Simulation summary

LAK predicts that Ba4NaB3N6 in Im-3m, No. 229 has a volume of 18.2 Å³ per atom. When it is measured, the volume is 17.72 Å³/atom (diffraction).
HSEsol+SOC predicts that InSnSb in P3m1 has a volume of 28.2 Å³ per atom.